ordered Hf0.5Zr0.25Ti0.25S2 (I-42m) was studied in SevenNet-0 (machine-learned potential), where its lowest optical phonon frequency at Γ (imaginary shown as negative) equals 46.36 cm⁻¹.
Re2NiSn (Ama2) was studied in LAK, where its DOS at EF equals 0.633 states/eV per atom.
A two-dimensional structure of SrZrTe6 was studied in GGA-PBEsol, where its theoretical VBM–CBM gap equals 0.00 eV.
Cu2AuIn (F-43m) (at 4 GPa) was studied in SevenNet-l3i5 (machine-learned potential), where its volume per atom equals 15.6 Å3/atom.
Within PET-OMat-S (machine-learned potential), ordered CsSnCl1.5Br1.5 (P4mm) is found to have a formation enthalpy of -1.49 eV per atom.
Within rSCAN, a two-dimensional structure of CuGaSeTe (remark: doubtful) is found to have a work function Φ of 5.41 eV.
Within vdW-DF-cx, HfZrN (Cmmm) (+1% uniaxial strain along [010]) is found to have a density of states within about 0.2 eV of the Fermi energy of 0.472 states/eV per atom, a strain energy Es of 1.393 meV/atom and a uniaxial normal stress (compression negative) of 2.937 GPa.
Within HSE06@PBE, CdAgPO4 (Cmcm) (-0.5% biaxial strain in the (001) plane) is found to have a theoretical VBM–CBM gap of 2.76 eV.
Within GGA-PBEsol, Cu4SnAs (P4mm) is found to have a volume per atom of 14.7 Å3/atom.
Within PET-MAD-S 1.6 (machine-learned potential), tiemannite (mercury selenide) (at 2 GPa) (remark: without LO-TO splitting) is found to have a highest-frequency Γ mode without LO–TO splitting of 124 cm⁻¹. In experiments on HgSe (F-43m) at ambient pressure, the highest zone-centre phonon is 133 cm⁻¹ (90 K, Raman scattering).
CoPd2Ni (Cm) was studied in GGA-PBE, where its lattice constant a equals 8.886 Å, its b equals 2.691 Å, its c-axis lattice parameter equals 4.547 Å, its mass density equals 10.33 g/cm3, its average nearest-neighbor distance equals 2.558 Å and its β (conventional cell) equals 102.4 deg.
Ga2BAs3 (P3m1) (-1% biaxial strain in the (0001) plane) was studied in GGA-PBEsol, where its strain energy Es equals 2.218 meV/atom and its ⟨σ∥⟩ (tension positive) equals -1.859 GPa.